Calculated properties

Compound & Symmetry & System & Method & Remark & Result & experimental value \\
\hline
As2 Fe2 K1(101) slab & I4/mmm, #139 & 7.2 Å film & DFT-PBEsol & - & net magnetization 0.7 Bohr magnetons per atom & - \\
1T-PdTe$_2$(11-20) slab & - & 10.1 Å film & DFT-PBEsol & - & surface formation energy 0.7 J/m^2 & - \\
Ga1 Se1 & C2/m, #12 & nanosheet, 3 layers & rev-vdW-DF2 & - & m$_e$* 0.33 m_e & - \\
K4I3Cl & Pm-3m & neutral K vacancy (next to 2 Cl and 4 I), 32-atom cell, from the pure elements & DFT-PBE & doubtful & defect formation enthalpy ΔH$_f$ 4.2 eV & - \\
α-SnO & P4/nmm, #129 & nanosheet, 2 layers & DFT (LDA) & - & VBM depth below vacuum 4.8 eV & SnO (P4/nmm): ionisation energy 4.65 eV (film, p-type, measured in air, photoelectron spectroscopy in air) \\
ε-Ag3Sn & Pmmn & (100) surface, 9.5 Å film & DFT-PBEsol & - & surface formation energy 0.8 J/m^2 & - \\
CuPd3 & Pm-3m & - & DFT-PBE & - & DOS within ~0.4 eV of E$_F$ 1.017 states/eV per atom; Hill-averaged shear modulus G$_H$ 52.48 GPa; isotropic Young's modulus in the Voigt–Reuss–Hill (VRH) scheme 142.3 GPa; highest Γ-point phonon frequency of the simulation cell 222.1 cm⁻¹; intraband plasma frequency ω$_p$ (isotropic average) 6.484 eV; direction-averaged ρλ 6.298 10⁻¹⁶ Ω m² & - \\
Al3B3N3SbP2 & P-62m & - & PBE+D3(BJ) & - & average volume per atom 15 Å3/atom & - \\
Hf1 S1 Se1 & P3m1, #156 & nanosheet, 2 layers & optB88-vdW & doubtful & VBM depth below vacuum 6.0 eV & - \\
D019 WCo$_3$(0001) slab & P6$_3$/mmc, #194 & 4.0 Å film & EAM (force field) & - & surface formation energy 1.8 J/m^2 & - \\
Au1 Li1 Sn1 & - & (10-10) surface slab, about 8 Å thick & DFT-PBEsol & - & DOS within ~0.2 eV of E$_F$ 0.311 states/eV per atom & - \\
ordered MoSe$_{0.25}$Te$_{1.75}$ & P3m1, #156 & I-on-Te substitution (site 3 of 7), 1 in 21 & r2SCAN+rVV10 & doubtful: the moment doesn't fit the electron count, so bands are partly filled on this k-mesh & total magnetization of the cell 0.628 Bohr magnetons; maximum site-projected spin moment 0.150 Bohr magnetons & - \\
MnFe2Co & P4mm & (110) surface, 5.9 Å film & PET-OMat-S (machine-learned potential) & - & surface formation energy 2.5 J/m^2 & - \\
Al2 Co1 Ni2 Ti1 & Amm2, #38 & neutral Al vacancy (next to 4 Al, 4 Co, 4 Ni and 2 Ti), 24-atom cell, from the pure elements & MACE-MPA-0 (machine-learned potential) & - & defect formation enthalpy ΔH$_f$ 2.6 eV & - \\
body-centered cubic Nb & - & - & DFT-PBEsol & - & average volume per atom 17 Å3/atom & volume 18.07 Å³/atom (diffraction) \\
Pt1 Se3 Te1 Ti1 & Pm, #6 & nanosheet, 2 layers & r2SCAN+D3(BJ) & doubtful: the gap is so narrow that the bands may be crossed or inverted & calculated E$_{gap}$ 0.0 eV & - \\
Al2 Cu1 Rh1 & P4/mmm, #123 & neutral Al vacancy, 32-atom cell & rSCAN & - & DOS within ~0.4 eV of E$_F$ 0.322 states/eV per atom & - \\
ordered Cd$_{0.5}$Zn$_{0.5}$Se & P6$_3$mc, #186 & Br-on-Se substitution (next to 1 Cd and 3 Zn), under -1.5% of biaxial strain in the (0001) plane (on the ordered crystal's own axes), 1 in 16 & DFT-PBEsol & - & energy of substitution 1.0 eV & - \\
B1 W1 & C2/c, #15 & neutral W vacancy, 32-atom cell & r2SCAN+rVV10 & - & DOS within ~0.4 eV of E$_F$ 0.307 states/eV per atom & - \\
ordered Ge$_{0.2}$Si$_{0.8}$ & C2/m, #12 & Al-on-Ge substitution, 1 in 6 & DFT-PBE & - & lattice parameter a 6.786 Å; lattice parameter b 3.921 Å; lattice parameter c 16.10 Å; average distance from the dopant site to its 4 nearest neighbors 2.436 Å; per-atom volume change ΔV/V$_0$ 0.413 % & - \\
Ru2 Ta1 Ti1 & P4/mmm, #123 & - & DFT-PBE & - & DOS within ~0.2 eV of E$_F$ 0.826 states/eV per atom; average Fermi velocity 2.967 10⁵ m/s & - \\
Cu1 Li2 Mo1 O8 W1 & P1, #1 & - & DFT-PBE & doubtful & calculated E$_{gap}$ 0.6 eV & - \\
hexagonal VSi$_2$(0001) slab & - & 12.6 Å film & DFT-PBEsol & - & net magnetization 0.1 Bohr magnetons per atom & - \\
Al1 As2 Ga2 P1 & P1, #1 & - & PET-MAD-S 1.6 (machine-learned potential) & - & aggregate compressional wave velocity V$_P$ 5.385 km s⁻¹; isotropic aggregate V$_S$ 3.119 km s⁻¹; Debye temperature derived from elastic moduli 367.8 K & - \\